DFT results

When titanium disilicide (I4/mmm, No. 139) is calculated with PBEsol, the cell volume per atom is 13.9 Å3/atom. When TiSi2 (Fddd) is measured, the volume is 14.14 Å³/atom (diffraction).
When c-boron phosphide is calculated with PBE, the cell volume per atom is 11.7 Å3/atom. In the lab, it shows a volume of 11.68 Å³/atom (diffraction).
When diamond cubic silicon (external pressure of 6 GPa) is calculated with SCC-DFTB (tight binding), the cell volume per atom is 19.2 Å3/atom. Measurements on Si (Fd-3m) at ambient pressure find a volume of 20.02 Å³/atom (diffraction).
We ran PBEsol on MgSb2 (I4/mcm, No. 140) and found that its cell volume per atom is 24.7 Å3/atom.
When inverse perovskite Ti3InN is calculated with r2SCAN, the cell volume per atom is 14.7 Å3/atom.
We ran PBE on YGa2 (P6/mmm, No. 191) and found that its cell volume per atom is 21.2 Å3/atom. In the lab, it shows a volume of 21.10 Å³/atom (diffraction).
When CaRu2P2 (I4/mmm, No. 139) is calculated with PBEsol, the cell volume per atom is 15.7 Å3/atom.
We ran LDA on Nb (Im-3m) and found that its cell volume per atom is 17.1 Å3/atom. Measurements on Nb (Im-3m) find a volume of 18.07 Å³/atom (diffraction).
We ran rigid-ion Morse (force field) on rhombohedral barium titanate (R3m, No. 160) (external pressure of 5 GPa) (remark: doubtful) and found that its cell volume per atom is 12.5 Å3/atom. Experiment gives BaTiO3 (R3m) at ambient pressure a volume of 12.84 Å³/atom (diffraction).
When boron nitride (Fmm2, No. 42) (external pressure of 1 GPa) is calculated with rev-vdW-DF2, the cell volume per atom is 8.8 Å3/atom. In experiments on BN (F-43m) at ambient pressure, the volume is 5.91 Å³/atom (diffraction).
When TiNi (P4/nmm) is calculated with r2SCAN, the cell volume per atom is 13.5 Å3/atom. Measurements on TiNi (P21/m) find a volume of 13.68 Å³/atom (diffraction).
We ran PBEsol on hcp lanthanum (P6_3/mmc, No. 194) and found that its cell volume per atom is 34.6 Å3/atom. Measurements on La (Fm-3m) find a volume of 37.03 Å³/atom (diffraction).
When GeCoSi (F-43m) is calculated with vdW-DF-cx, the cell volume per atom is 13.9 Å3/atom.
When AlB2-type VB2 (P6/mmm) is calculated with LDA, the cell volume per atom is 7.5 Å3/atom. Experiment gives VB2 (P6/mmm) a volume of 7.82 Å³/atom (diffraction).
When half-Heusler titanium cobalt antimonide (-1.2% equibiaxial strain in (001)) is calculated with PBEsol, the cell volume per atom is 16.1 Å3/atom.
We ran PW91 on HfZr2N3 (I4/mmm) and found that its cell volume per atom is 12.1 Å3/atom.
We ran WC on zincite (zinc oxide) and found that its cell volume per atom is 11.9 Å3/atom. As measured, it has a volume of 11.90 Å³/atom (293 K, diffraction).
When potassium hydride (Fm-3m, No. 225) is calculated with r²SCAN+D4, the cell volume per atom is 22.3 Å3/atom. Experimentally, KH (Fm-3m) has a volume of 23.15 Å³/atom (diffraction).
We ran r2SCAN on gamma-molybdenum monocarbide (P-6m2, No. 187) and found that its cell volume per atom is 10.3 Å3/atom.
We ran PET-OMAD-S (machine-learned potential) on SrSn3Te4 (Pm-3m, No. 221) and found that its cell volume per atom is 32.5 Å3/atom.
When CdTe (Cmc21) is calculated with Stillinger-Weber (force field), the cell volume per atom is 34.0 Å3/atom. Experiment gives CdTe (F-43m) a volume of 34.01 Å³/atom (diffraction).
When cubic zinc selenide is calculated with PBEsol, the cell volume per atom is 22.3 Å3/atom. Experiment gives ZnSe (F-43m) a volume of 22.55 Å³/atom (diffraction).
We ran PBEsol on rock-salt titanium carbide (+0.8% equibiaxial strain in (110)) and found that its cell volume per atom is 10.0 Å3/atom. When unstrained TiC (Fm-3m) is measured, the volume is 10.13 Å³/atom (diffraction).
When white tin (tin) (-2.4% equibiaxial strain in (001)) is calculated with PBEsol, the cell volume per atom is 26.0 Å3/atom. Experiment gives unstrained Sn (I41/amd) a volume of 27.06 Å³/atom (298 K, diffraction).
We ran r2SCAN on LuInO3 (R-3c, No. 167) and found that its cell volume per atom is 13.9 Å3/atom.
When AuGa2 (Fm-3m, No. 225) (-2.4% [001] uniaxial strain) is calculated with WC, the cell volume per atom is 19.0 Å3/atom. In experiments on unstrained AuGa2 (Fm-3m), the volume is 18.57 Å³/atom (diffraction).
We ran PET-OMAD-S (machine-learned potential) on LaIr2 (Fd-3m, No. 227) and found that its cell volume per atom is 18.7 Å3/atom. When it is measured, the volume is 18.92 Å³/atom (diffraction).
We ran GFN1-xTB (tight binding) on silicon carbide (P-6m2, No. 187) and found that its cell volume per atom is 11.7 Å3/atom. As measured, SiC (24-layer polytype, R3m) has a volume of 10.37 Å³/atom (diffraction).
When rock-salt barium telluride (Fm-3m, No. 225) (-1% equibiaxial strain in (001)) is calculated with MACE-MPA-0 (machine-learned potential), the cell volume per atom is 43.6 Å3/atom. Experiment gives unstrained BaTe (Fm-3m) a volume of 42.62 Å³/atom (diffraction).
When K4IF3 (Pm-3m) is calculated with PBE+D3(BJ), the cell volume per atom is 28.4 Å3/atom.
We ran PBEsol on NaCl-type tin antimonide and found that its cell volume per atom is 28.2 Å3/atom. Experimentally, SnSb (Fm-3m) has a volume of 28.79 Å³/atom (diffraction).
When hcp rhenium (P6_3/mmc, No. 194) (+2.4% equibiaxial strain in (0001)) is calculated with AM05, the cell volume per atom is 14.9 Å3/atom. Experimentally, unstrained Re (P63/mmc) has a volume of 14.71 Å³/atom (diffraction).